Cs4Ag2PBi [Amm2, no. 38], neutral bismuth-on-silver antisite defect (Bi_{Ag}), 32-atom cell; HISS; theoretical widest DOS gap near the Fermi level E_F 1.071 eV; theoretical occupied-unoccupied gap 1.071 eV
TaO2F [Ima2, no. 46], molybdenum incorporated on the tantalum sublattice (Mo_{Ta}), 1 in 8; hybrid DFT (HSE06); theoretical widest DOS gap near the Fermi level E_F 1.796 eV; theoretical occupied-unoccupied gap 1.453 eV; largest on-site spin moment 0.784 Bohr magnetons; vs observed: undoped TaO2F (perovskite-type with empty A site, Pm-3m): band gap = 4.1 eV (powder, diffuse reflectance)
zinc-blende MgTe, zirconium incorporated on the magnesium sublattice (Zr_{Mg}), 1 in 16; hybrid DFT (HSE06); theoretical widest DOS gap near the Fermi level E_F 2.062 eV; theoretical occupied-unoccupied gap 1.220 eV; net spin magnetization integrated over the cell 2 Bohr magnetons; largest on-site spin moment 1.326 Bohr magnetons; vs observed: undoped MgTe (F-43m): band gap = 3.5 eV (quoted in the Experimental column of Table 1)
Cs2La2SSe3 [P3m1, no. 156], iodine incorporated on the selenium sublattice (I_{Se}) (site 3 of 3), 1 in 12; DFT (PBEsol); theoretical widest DOS gap near the Fermi level E_F 2.046 eV; theoretical occupied-unoccupied gap 0.000 eV